Simulation summary

Compound	Space group	Case	Theory	Remark	Result	lab value
HfTaO4	P-421m	-	PET-OMat-S (machine-learned potential)	-	G_VRH 86.69 GPa; VRH-averaged elastic modulus E 230.7 GPa; single-crystal elastic constant C11 286.7 GPa; single-crystal elastic constant C12 209.6 GPa; single-crystal elastic constant C13 174.0 GPa; single-crystal elastic constant C33 353.1 GPa	-
Mo4Rh8Co3Ir	Cm	-	MACE-MPA-0 (machine-learned potential)	-	G_VRH 144.3 GPa; VRH-averaged elastic modulus E 371.1 GPa; Poisson's ratio (Voigt–Reuss–Hill average) 0.286; polycrystalline longitudinal sound velocity 6.367 km/s; shear sound speed (polycrystalline) 3.485 km/s; θD from elastic constants 482.7 K	-
Nb11W	Immm	-	PET-MAD-S 1.6 (machine-learned potential)	-	G_VRH 16.48 GPa; VRH-averaged elastic modulus E 47.16 GPa; Poisson's ratio (Voigt–Reuss–Hill average) 0.430; polycrystalline longitudinal sound velocity 3.818 km/s; shear sound speed (polycrystalline) 1.334 km/s; θD from elastic constants 172.2 K	-
Cs2LiMnH6	P-3m1	-	PET-OMat-S (machine-learned potential)	-	G_VRH 11.01 GPa; VRH-averaged elastic modulus E 27.24 GPa; single-crystal elastic constant C11 34.33 GPa; single-crystal elastic constant C12 11.08 GPa; single-crystal elastic constant C13 2.19 GPa; single-crystal elastic constant C33 57.18 GPa	-
Ag2MgSiS2Se2	C2	-	PET-MAD-S 1.6 (machine-learned potential)	-	G_VRH 15.81 GPa; VRH-averaged elastic modulus E 43.21 GPa; Poisson's ratio (Voigt–Reuss–Hill average) 0.366; polycrystalline longitudinal sound velocity 4.142 km/s; shear sound speed (polycrystalline) 1.902 km/s; θD from elastic constants 223.5 K	-
Mo5Co	Cmmm	-	MACE-MPA-0 (machine-learned potential)	-	G_VRH 76.37 GPa; VRH-averaged elastic modulus E 208.8 GPa; Poisson's ratio (Voigt–Reuss–Hill average) 0.367; polycrystalline longitudinal sound velocity 6.030 km/s; shear sound speed (polycrystalline) 2.765 km/s; θD from elastic constants 376.8 K	-
VMnFeMg	F-43m	-	MACE-MPA-0 (machine-learned potential)	-	G_VRH 49.54 GPa; VRH-averaged elastic modulus E 130.0 GPa; single-crystal elastic constant C11 171.3 GPa; single-crystal elastic constant C12 87.58 GPa; single-crystal elastic constant C44 55.45 GPa; Poisson's ratio (Voigt–Reuss–Hill average) 0.312	-
Co5Pd3	R3m	-	PET-OMat-S (machine-learned potential)	-	G_VRH 78.67 GPa; VRH-averaged elastic modulus E 205.5 GPa; single-crystal elastic constant C11 313.1 GPa; single-crystal elastic constant C12 129.5 GPa; single-crystal elastic constant C13 98.88 GPa; single-crystal elastic constant C33 311.4 GPa	-
Ir7In	Fm-3m	-	r²SCAN	-	G_VRH 179.0 GPa; VRH-averaged elastic modulus E 454.1 GPa; single-crystal elastic constant C11 507.5 GPa; single-crystal elastic constant C12 236.2 GPa; single-crystal elastic constant C44 215.6 GPa; Poisson's ratio (Voigt–Reuss–Hill average) 0.268	-
Ca2CoNi3	C2/m	with the lattice vectors of Ca2CoPt3	PET-OMat-S (machine-learned potential)	-	G_VRH 24.75 GPa; VRH-averaged elastic modulus E 62.27 GPa; Poisson's ratio (Voigt–Reuss–Hill average) 0.258; polycrystalline longitudinal sound velocity 3.954 km/s; shear sound speed (polycrystalline) 2.258 km/s; θD from elastic constants 285.2 K	-
Ti6CoGa2	P-62m	-	MACE-MPA-0 (machine-learned potential)	-	G_VRH 49.13 GPa; VRH-averaged elastic modulus E 128.4 GPa; single-crystal elastic constant C11 178.5 GPa; single-crystal elastic constant C12 80.82 GPa; single-crystal elastic constant C13 86.61 GPa; single-crystal elastic constant C33 138.3 GPa	-
Ni3Al5	C2/m	-	EAM (force field)	-	G_VRH 56.85 GPa; VRH-averaged elastic modulus E 149.9 GPa; Poisson's ratio (Voigt–Reuss–Hill average) 0.318; polycrystalline longitudinal sound velocity 6.510 km/s; shear sound speed (polycrystalline) 3.362 km/s; θD from elastic constants 478.6 K	-
YGa3N4	Pmm2	-	PET-OMat-S (machine-learned potential)	-	G_VRH 60.93 GPa; VRH-averaged elastic modulus E 159.7 GPa; Poisson's ratio (Voigt–Reuss–Hill average) 0.310; polycrystalline longitudinal sound velocity 6.314 km/s; shear sound speed (polycrystalline) 3.312 km/s; θD from elastic constants 466.2 K	-
B4As3N	P-43m	-	MACE-MPA-0 (machine-learned potential)	-	G_VRH 86.70 GPa; VRH-averaged elastic modulus E 221.1 GPa; single-crystal elastic constant C11 229.3 GPa; single-crystal elastic constant C12 130.8 GPa; single-crystal elastic constant C44 126.6 GPa; Poisson's ratio (Voigt–Reuss–Hill average) 0.275	-
ZrSn2PtSe8	P2/m	-	PET-OMat-S+D3(BJ) (machine-learned potential)	-	G_VRH 17.02 GPa; VRH-averaged elastic modulus E 44.30 GPa; Poisson's ratio (Voigt–Reuss–Hill average) 0.301	-
CdSe	P63/mmc	input structure in space group C2/m	r2SCAN+D3(BJ)	-	G_VRH 14.63 GPa; VRH-averaged elastic modulus E 40.43 GPa; single-crystal elastic constant C11 84.95 GPa; single-crystal elastic constant C12 67.33 GPa; single-crystal elastic constant C13 36.19 GPa	CdSe (P63mc): shear modulus = 15.3 GPa, Young's modulus = 41 GPa (polycrystal, 298 K)
TiCo4Cu	F-43m	-	MACE-MPA-0 (machine-learned potential)	-	G_VRH 75.23 GPa; VRH-averaged elastic modulus E 199.9 GPa; single-crystal elastic constant C11 271.7 GPa; single-crystal elastic constant C12 155.3 GPa; single-crystal elastic constant C44 89.31 GPa; Poisson's ratio (Voigt–Reuss–Hill average) 0.328	-
MgTaAu6	P4/mmm	-	SevenNet-0 (machine-learned potential)	-	G_VRH 18.17 GPa; VRH-averaged elastic modulus E 52.19 GPa; single-crystal elastic constant C11 157.4 GPa; single-crystal elastic constant C12 121.8 GPa; single-crystal elastic constant C13 124.1 GPa; single-crystal elastic constant C33 167.5 GPa	-
FeNi9Zn2	P4/mmm	-	PET-OMat-S (machine-learned potential)	-	G_VRH 79.81 GPa; VRH-averaged elastic modulus E 208.1 GPa; single-crystal elastic constant C11 237.8 GPa; single-crystal elastic constant C12 144.5 GPa; single-crystal elastic constant C13 147.7 GPa; single-crystal elastic constant C33 233.8 GPa	-
MnAl2PbO6	R3	-	MACE-MPA-0 (machine-learned potential)	not the ground state	G_VRH 54.91 GPa; VRH-averaged elastic modulus E 147.7 GPa; single-crystal elastic constant C11 267.2 GPa; single-crystal elastic constant C12 141.9 GPa; single-crystal elastic constant C13 98.47 GPa; single-crystal elastic constant C33 232.5 GPa	-
PtNi6AgAl8	Cmmm	-	PET-OMat-S (machine-learned potential)	-	G_VRH 61.86 GPa; VRH-averaged elastic modulus E 163.4 GPa; Poisson's ratio (Voigt–Reuss–Hill average) 0.321; polycrystalline longitudinal sound velocity 5.781 km/s; shear sound speed (polycrystalline) 2.969 km/s; θD from elastic constants 422.3 K	-
YRu2Zn3	P6/mmm	-	PET-OMAD-S (machine-learned potential)	-	G_VRH 52.42 GPa; VRH-averaged elastic modulus E 139.4 GPa; single-crystal elastic constant C11 175.2 GPa; single-crystal elastic constant C12 108.0 GPa; single-crystal elastic constant C13 102.5 GPa; single-crystal elastic constant C33 273.9 GPa	-
Li3TaSe4	I-42m	-	LDA	-	G_VRH 7.55 GPa; VRH-averaged elastic modulus E 20.84 GPa; single-crystal elastic constant C11 40.43 GPa; single-crystal elastic constant C12 22.19 GPa; single-crystal elastic constant C13 24.36 GPa	-
Ba4SbAsBr2	I-4m2	-	GGA-PBEsol	-	G_VRH 15.89 GPa; VRH-averaged elastic modulus E 39.78 GPa; single-crystal elastic constant C11 75.38 GPa; single-crystal elastic constant C12 8.38 GPa; single-crystal elastic constant C13 8.54 GPa	-
Pb2HgSeTe2	I4/mmm	-	PET-OMat-S (machine-learned potential)	-	G_VRH 16.98 GPa; VRH-averaged elastic modulus E 43.37 GPa; single-crystal elastic constant C11 44.15 GPa; single-crystal elastic constant C12 27.81 GPa; single-crystal elastic constant C13 15.24 GPa; single-crystal elastic constant C33 93.70 GPa	-
BaZrO3	R-3	with the lattice vectors of SrZrO3	GGA-PBEsol	-	G_VRH 46.55 GPa; VRH-averaged elastic modulus E 124.4 GPa; single-crystal elastic constant C11 236.7 GPa; single-crystal elastic constant C12 131.8 GPa; single-crystal elastic constant C13 81.67 GPa; single-crystal elastic constant C33 141.4 GPa	unstrained BaZrO3 (Pm-3m): shear modulus = 97.2 GPa (polycrystal, 96% dense, 298 K), Young's modulus = 240.5 GPa (polycrystal, 96% dense, 298 K)
CuCo3Ni2	Amm2	-	PET-OMat-S (machine-learned potential)	-	G_VRH 79.38 GPa; VRH-averaged elastic modulus E 209.1 GPa; Poisson's ratio (Voigt–Reuss–Hill average) 0.317; polycrystalline longitudinal sound velocity 5.728 km/s; shear sound speed (polycrystalline) 2.966 km/s; θD from elastic constants 444.9 K	-
PtAgNi2Al4	Amm2	-	MACE-MPA-0 (machine-learned potential)	-	G_VRH 43.03 GPa; VRH-averaged elastic modulus E 117.5 GPa; Poisson's ratio (Voigt–Reuss–Hill average) 0.366; polycrystalline longitudinal sound velocity 5.052 km/s; shear sound speed (polycrystalline) 2.323 km/s; θD from elastic constants 325.3 K	-
WV2SnS8	P2/m	-	r2SCAN+D3(BJ)	doubtful	G_VRH 26.27 GPa; VRH-averaged elastic modulus E 63.95 GPa; Poisson's ratio (Voigt–Reuss–Hill average) 0.217	-
LaIr3B	Pm-3m	-	PET-OMat-S (machine-learned potential)	-	G_VRH 89.31 GPa; VRH-averaged elastic modulus E 233.4 GPa; single-crystal elastic constant C11 335.9 GPa; single-crystal elastic constant C12 133.4 GPa; single-crystal elastic constant C44 82.13 GPa; Poisson's ratio (Voigt–Reuss–Hill average) 0.306	-
Tl2MnSnTe4	I-42m	-	r²SCAN	-	G_VRH 12.50 GPa; VRH-averaged elastic modulus E 31.80 GPa; largest local spin magnetic moment μ_spin 4.517 μ_B; Poisson's ratio (Voigt–Reuss–Hill average) 0.272; polycrystalline longitudinal sound velocity 2.421 km/s; shear sound speed (polycrystalline) 1.355 km/s	-
Nb3Mo3Ni2	P4mm	-	MACE-MPA-0 (machine-learned potential)	-	G_VRH 47.12 GPa; VRH-averaged elastic modulus E 130.8 GPa; single-crystal elastic constant C11 275.9 GPa; single-crystal elastic constant C12 110.1 GPa; single-crystal elastic constant C13 175.3 GPa; single-crystal elastic constant C33 293.0 GPa	-